Computed values

Task: estimate the PET-MAD-S 1.6 (machine-learned potential) result for zinc blende BeS in No. 216 (-1% biaxial strain in the (110) plane).
Answer: cell volume per atom 14 Å³ per atom

Q: What does PET-MAD-S 1.6 (machine-learned potential) give for Zn3Ag2 in No. 164?
A: The cell volume per atom is 17 Å³ per atom.

Q: What does PBEsol give for TiSi3C4 in Pmm2 (+0.5% biaxial strain in the (001) plane)?
A: The cell volume per atom is 11 Å³ per atom.

Q: What does PET-OMat-S (machine-learned potential) give for AlIn5N6 in No. 157?
A: The cell volume per atom is 15 Å³ per atom.

Q: What does r2SCAN give for In5N2PSbAs in No. 8?
A: The cell volume per atom is 23 Å³ per atom.

Q: What does PBEsol give for Ti3Ag in Pm-3n (-1% biaxial strain in the (001) plane)?
A: The cell volume per atom is 16 Å³ per atom.
As measured, unstrained Ti3Ag (P4/mmm) has a volume of 17.31 Å³/atom (diffraction).

Task: estimate the SevenNet-0 (machine-learned potential) result for Al4AsSe3 in I4/mmm.
Answer: cell volume per atom 19 Å³ per atom

Q: What does AM05 give for TaSi2C3 in No. 156 (+1% uniaxial strain along [0001])?
A: The cell volume per atom is 12 Å³ per atom.

Q: What does PBEsol give for cubic CsHgCl3 in Pm-3m (remark: doubtful)?
A: The cell volume per atom is 29 Å³ per atom.
Experimentally, it has a volume of 32.20 Å³/atom (diffraction).

Q: What does PBEsol give for V2Co3 in I4/mmm?
A: The cell volume per atom is 11 Å³ per atom.

Task: estimate the r2SCAN result for Cu2AgNi in No. 99.
Answer: cell volume per atom 13 Å³ per atom

Task: estimate the r2SCAN result for VTi3C2N2 in No. 65.
Answer: cell volume per atom 9 Å³ per atom